Simulation summary

Q: What does DFT (r2SCAN) give for ThNa2Ge2O7 [C2/c, No. 15]?
A: The net spin moment is 0.0 μB/atom.

Task: estimate the DFT (r2SCAN) result for MnLi2GeO4 [Pmn21, No. 31].
Answer: net spin moment 0.0 μB/atom

Q: What does DFT (r2SCAN) give for Na2ZnSnS4 [I-42m]?
A: The volumetric mass density is 3.00 g/cm³, the E_compound − E_competing phases is 73 meV/atom and the E_coh is 3.29 eV per atom.

Q: What does DFT (r2SCAN) give for YAgSe2 [P212121]?
A: The V/N is 25 Å^3/atom.

Task: estimate the DFT (r2SCAN) result for MnTl4S3 [P3m1, No. 156].
Answer: V/N 28 Å^3/atom

Task: estimate the DFT (r2SCAN) result for LuFe4Ge2 [Pnnm].
Answer: enthalpy of formation -0.3 eV per atom

Q: What does r2SCAN+U give for Mn3Li2Rb3O8 [P2, No. 3]?
A: The net spin moment is 0.0 μB/atom.

Task: estimate the DFT (r2SCAN) result for LaCuF6 [R-3m].
Answer: highest magnetic moment on any atom 1.21 μ_B, saturation magnetization 0.00 T and energy of the lowest non-ferromagnetic order relative to the ferromagnetic state -22 meV per magnetic atom

Task: estimate the DFT (r2SCAN) result for AlF3 [Im-3, No. 204].
Answer: B0 54 GPa
As measured, AlF3 (R-3c) has a bulk modulus of 53.06 GPa (powder, 295 K, diamond-anvil X-ray diffraction).

Task: estimate the DFT (r2SCAN) result for BeHF [P-4, No. 81].
Answer: V/N 10 Å^3/atom

Task: estimate the DFT (r2SCAN) result for MnB3 [P-6m2, No. 187].
Answer: volumetric mass density 4.95 g/cm³, E_compound − E_competing phases 104 meV/atom, E_coh 5.62 eV per atom and Fermi-level density of states 0.15 per eV per atom

Task: estimate the DFT (r2SCAN) result for PbLi4O4 [C2/c, No. 15].
Answer: enthalpy of formation -1.7 eV per atom